First-principles data

MgCu2-type ScFe$_2$ | PET-OMat-S (machine-learned potential) | V/N 14.0 Å³/atom; vs measured: volume = 14.53 Å³/atom (diffraction)
α-titanium | PBEsol | V/N 16.6 Å³/atom; vs measured: volume = 17.66 Å³/atom (diffraction)